| Formula | Space group | System | Functional | Remark | Result | measured |
|---|---|---|---|---|---|---|
| orthorhombic Rb₂LiPS₄ | Fddd | - | the RPA on formation and cohesion (on r2SCAN's orbitals) | - | compound formation energy from RPA total energies -1.19 eV/atom | - |
| rutile GeO₂ | P4₂/mnm | - | derived from the RPA on formation and cohesion (on r2SCAN's orbitals) | - | RPA formation energy per O atom -2.83 eV | - |
| tetragonal Cd₂Zn | P4₂/mnm | no spin | r²SCAN | - | ρ 6.74 g/cm³; E_coh per atom 1.00 eV/atom; density of states at the Fermi level 0.363 per eV per atom | - |
| hexagonal YMgAu | P-62m | - | r²SCAN | - | ΔE_f -0.7 eV/atom | - |
| monoclinic BaInF₅ | C2/c | - | r²SCAN | - | ρ 5.84 g/cm³; E_compound − E_competing phases 16 meV/atom; E_coh per atom 4.70 eV/atom | - |
| BaIn6 | Cmmm | (041) surface | r²SCAN | - | WF 3.7 eV | - |
| A-site-ordered perovskite YCu3Mn4O12 | Im-3 | - | a test of r2SCAN+U's magnetic order (no splitting calculated) | not an altermagnet | mean altermagnetic spin-splitting energy calculated with the HSE06 hybrid functional 0.000 eV | - |
| monoclinic SnSe₃ | P2₁/m | - | optB86b-vdW | - | net magnetic moment μ 0.0 μ_B/atom | - |
| perovskite TmNiO₃ | Pnma | - | r²SCAN | - | ΔE_f -2.6 eV/atom | - |
| orthorhombic SrNiF₄ | Cmc2₁ | - | r2SCAN+U | - | maximum local magnetic moment 1.73 Bohr magnetons; saturation magnetization 0.00 T; energy of the lowest non-ferromagnetic order relative to the ferromagnetic state -31 meV per magnetic atom | - |
| orthorhombic MgZr₂O₅ | Cmcm | - | diffusion Monte Carlo on cohesion (with LDA's fixed nodes) | - | diffusion Monte Carlo cohesive energy 6.96 eV/atom | - |
| trigonal LiLaAlGe₂ | P3m1 | - | derived from ABINIT (r2SCAN) and from the RPA on formation and cohesion (on r2SCAN's orbitals) | - | RPA correction to the DFT formation energy 0.052 eV/atom | - |
| σ-Ni2P2O7 | P21/c | - | r2SCAN+U | - | ρ 4.23 g/cm³; E_compound − E_competing phases -14 meV/atom | Ni2P2O7 (β, C2/m): density 4.1698 g/cm³ (single crystal, 853 K, X-ray density, high-temperature Weissenberg X-ray) |
| orthorhombic BaMg₂S₃ | Immm | - | derived from our DFT code (r2SCAN) and from the RPA on formation and cohesion (on r2SCAN's orbitals) | - | RPA heat of formation per unit volume 13.54 kJ/cm³ | - |
| rhombohedral Ba₃Bi₂O₈ | R-3m | - | HSE06 | - | calculated smallest direct gap 2.94 eV | - |
| cubic Ti₆ZnSn | Pm-3 | - | r²SCAN | - | G 62 GPa; elastic modulus 157 GPa | - |
| Ti6Ge5 | Ibam | - | the RPA on the volume (on r2SCAN's orbitals) | - | volume in the random-phase approximation 15.87 Å³ per atom | volume 16.00 Å³/atom (diffraction) |
| AlAsO4 | I-4 | - | G₀W₀@r2SCAN | - | calculated direct–fundamental quasiparticle gap difference (G₀W₀, electron–hole interaction neglected) 0.00 eV | - |
| monoclinic V₅Te₄(20-1) | C2/m | - | r²SCAN | - | WF 4.1 eV | - |
| rhombohedral Ca₂MnIr₃ | R-3m | - | r²SCAN | - | ρ 11.05 g/cm³; E_compound − E_competing phases -31 meV/atom; E_coh per atom 5.29 eV/atom; density of states at the Fermi level 0.75 per eV per atom | - |
| cubic Ru₂FeSi | Fm-3m | - | r²SCAN | - | cell volume per atom 13 Å³ per atom | - |
| MgZn3Se4 | I-42m | - | HSEsol | - | calculated band gap 2.6 eV | - |
| monoclinic Sc₆S₅ | C2/m | - | GGA-PBEsol | - | cell volume per atom 18 Å³ per atom | - |
| rhombohedral TaFe | R-3m | - | r²SCAN | - | maximum local magnetic moment 2.61 Bohr magnetons; saturation magnetization 0.00 T; spin polarization ratio at the Fermi energy (absolute value) 0.00 %; energy of the lowest non-ferromagnetic order relative to the ferromagnetic state -29 meV per magnetic atom | - |